First-principles data

compound  symmetry  case  functional  remark  result  experimental value
Ta2In2C  P-3m1  (0001) surface  r²SCAN  -  work function 4.2 eV  -
h-BN at a strain of (+0.8%, +0.8%) with C substituting for B at (0,0) and (1,1) and for N at (-1,-1), (0,0) and (1,1) and with O substituting for N at (-1,0)  -  -  ΔSCF with r2SCAN (spin-purified singlet)  -  zero-phonon line 2.636 eV  -
LaRh6GaGe3  P-6m2  -  r²SCAN  -  density 10.00 g/cm³; energy above competing phases 14 meV/atom; cohesive energy 5.39 eV/atom; states at Fermi level 0.41 per eV per atom  -
4H-SiC, doped with 10^20.3 cm⁻³ Al, grown at 2200 °C with anion share 1  -  -  HSE06 defect energies in mass action  -  log10 of the holes per cm³ 19.38; log10 of the compensating charge per cm³ 17.55; supersaturation -0.000527 eV  -
rhombohedral In3 Se2 Te2  R3̄m, No. 166  -  r2SCAN+rVV10  -  volume 28 Å³ per atom  -
tetragonal As1 Te1 U1  P4/nmm, No. 129  -  r²SCAN  -  volume 26 Å³ per atom  volume = 25.36 Å³/atom (diffraction)
tetragonal Bi1 I1 O2 Pb1  I4mm, No. 107  -  rev-vdW-DF2  -  formation energy -1.2 eV per atom  -
cubic Cu1 I1  F4̄3m, No. 216  -  r²SCAN  -  formation energy -0.2 eV per atom  Cu1 I1 (marshite, F-43m): formation enthalpy = -67.8 kJ/mol (298 K)
cubic Cu3 Pa1 S4  P4̄3m, No. 215  -  HSE  -  theoretical band gap 1.5 eV  -
cubic Al1 La2 Ni1  Pm3̄m, No. 221  -  r²SCAN  -  formation energy -0.2 eV per atom  -
tetragonal Nb1 O3 Rb1(110) surface  P4mm, No. 99  another cut  r2SCAN+rVV10  may be polar  surface energy 2.8 J/m²  -
tetragonal Co2 Li1 Si2  I4/mmm, No. 139  -  r²SCAN  -  density 4.52 g/cm³; energy above competing phases 158 meV/atom; cohesive energy 4.35 eV/atom; states at Fermi level 0.54 per eV per atom  -
monoclinic K2 Se6 Tc3  C2/c, No. 15  -  r²SCAN  -  theoretical band gap 1.2 eV  -
rhombohedral Ga20 Lu9 O48 Sc3  R32, No. 155  -  HSE  -  theoretical least direct gap 5.27 eV  -
tetragonal Ba1 Ga4(112) surface  I4/mmm, No. 139  -  GGA-PBE  -  work function 3.5 eV  -
ZnBe2O3  Cmc21  -  r²SCAN  -  density 4.44 g/cm³; energy above competing phases 21 meV/atom; cohesive energy 5.44 eV/atom  -